DFT results

Cs$_{4}$BaU$_{3}$O$_{12}$ (No. 166); HSE06; computed least direct gap 3.76 eV
Th$_{2}$ReC$_{3}$ (No. 71); r2SCAN; volume 16.1 Å³ per atom
ScSn$_{2}$NbO$_{6}$ (No. 160), wavelength: 1064; at 1064 nm, r2SCAN carried to HSE06's gap by Miller's rule; largest phase-matched effective d at 1064 nm 8.76 pm/V; phase-matched d²/n³ at 1064 nm 5.70 pm²/V²; powder's d at 1064 nm 11.09 pm/V; largest d for like polarisations at 1064 nm 14.23 pm/V
SrZn$_{2}$As$_{2}$ (No. 164); r2SCANh; computed least direct gap 1.23 eV; density 5.48 g/cm³
U$_{2}$Os$_{4}$Ir$_{2}$B (No. 139); r2SCAN; excess of the states just below the Fermi level over those just above -15 %; density of states on the side that has fewer 0.63 per eV per atom
Sm$_{3}$B$_{2}$N$_{4}$ (No. 71); PBE; shear modulus 94 GPa; Young's modulus 234 GPa
AgAlSiS4 (I-4); PBE; formation energy -0.71 eV per atom
CsMoCl$_{3}$ (No. 15); r2SCAN+U; volume 31.7 Å³ per atom
K$_{2}$MnCr$_{2}$Te$_{5}$ (No. 156); r2SCAN+rVV10; formation energy -0.74 eV per atom
Mn$_{2}$Ir$_{4}$ZnGa (No. 123); r2SCAN; volume 13.8 Å³ per atom
Rb2ZnPdF6 (I4/m); r2SCAN; formation energy -2.44 eV per atom
NiHf$_{2}$O$_{5}$ (No. 87); PBE; density 9.52 g/cm³; energy above competing phases 164 meV/atom; cohesive energy 6.79 eV/atom
Ni$_{9}$Sn (No. 65); r2SCAN; formation energy -0.03 eV per atom
CuAlS$_{2}$ (No. 156); r2SCAN; magnetic moment 0.00 μB per atom
TaIr$_{5}$BeP (No. 123); r2SCAN; density 18.51 g/cm³; energy above competing phases 78 meV/atom; cohesive energy 6.95 eV/atom; states at Fermi level 0.34 per eV per atom
ReZn (No. 166); r2SCAN; density 14.37 g/cm³; energy above competing phases 49 meV/atom; cohesive energy 4.46 eV/atom; states at Fermi level 0.42 per eV per atom
LaCuF$_{6}$ (No. 166); r2SCAN; computed least direct gap 2.20 eV
CsAu$_{5}$Se$_{3}$ (No. 72); PBE; formation energy -0.29 eV per atom
PI$_{5}$ (No. 194); HSE06+D3; density 5.06 g/cm³; energy above competing phases 202 meV/atom
La$_{2}$Cu$_{2}$Al (No. 127); r2SCAN; density 6.18 g/cm³; energy above competing phases 45 meV/atom; cohesive energy 4.11 eV/atom; states at Fermi level 0.68 per eV per atom
MgFeSiO$_{4}$ (No. 74); r2SCAN+U; formation energy -2.65 eV per atom
orthorhombic LiMgN; PBE; magnetic moment 0.00 μB per atom
Ir$_{2}$ErSi$_{2}$ (P4/nmm); PBE; volume 16.6 Å³ per atom
Na$_{2}$C$_{2}$O$_{4}$ (No. 2); HSE06; computed least direct gap 5.49 eV; density 2.26 g/cm³; energy above competing phases 27 meV/atom
rock-salt KF; r2SCAN; volume 18.8 Å³ per atom; vs experiment: volume = 19.11 Å³/atom (diffraction)
Cs$_{2}$AgIBr$_{2}$ (No. 62); HSEsol; magnetic moment 0.00 μB per atom
LiTlSe2 (I-42d); PBE; formation energy -0.62 eV per atom
Pd(BF$_{4}$)F (No. 4); r2SCAN; largest atomic moment 1.29 μB; magnetisation 0.00 T; lead of parallel spins over the best other order -68 meV per magnetic atom
Ti3TaP4 (R3m); r2SCAN; magnetic moment 0.00 μB per atom
ScMo$_{2}$Fe$_{6}$Ga$_{4}$ (No. 71); r2SCAN; volume 14.0 Å³ per atom
SrCd$_{2}$I$_{6}$ (No. 164); r2SCAN+rVV10; magnetic moment 0.00 μB per atom
CsTlSe (P63mc); PBE; computed least direct gap 1.86 eV